## Ga2TeSe (P-3m1), P-3m1 order with 17% unlike pairs
HSE06+D3 results
mean atomic volume: 28.0 A^3/atom

## Bi2TeO6 (Cmce)
GAM results
mean atomic volume: 14.1 A^3/atom

## full-Heusler HfNi2Sn (Fm-3m)
HSE06 results
mean atomic volume: 15.1 A^3/atom
expt.: volume 15.19 Å³/atom (diffraction)

## ScNbMnFe (P42/mmc)
PET-OMat-S (machine-learned potential) results
mean atomic volume: 14.7 A^3/atom

## Ba6AlSbP (P-6)
PBEsol results
mean atomic volume: 37.8 A^3/atom

## BaSrZn2Sn2 (P-3m1)
MACE-MPA-0 (machine-learned potential) results
mean atomic volume: 30.1 A^3/atom

## Nb3Ru5Ni4 (Pmmm), under biaxial strain of -1% in the (100) plane
HISS results
mean atomic volume: 13.0 A^3/atom

## MgZr4InC2 (P-6m2)
PBEsol results
mean atomic volume: 18.3 A^3/atom

## Ta3TiCr2Pt2 (I4mm)
PBEsol results
mean atomic volume: 15.1 A^3/atom

## orthorhombic Ag3Sn, under biaxial strain of +1% in the (100) plane
PBEsol results
mean atomic volume: 18.3 A^3/atom
expt.: unstrained Ag3Sn (Pmmn): volume 18.49 Å³/atom (diffraction)

## La3Cu3Sb4 (I-43d)
PET-OMat-S (machine-learned potential) results
mean atomic volume: 24.2 A^3/atom

## TaCr2InB4 (Pmmm)
r2SCAN+rVV10 results
mean atomic volume: 10.1 A^3/atom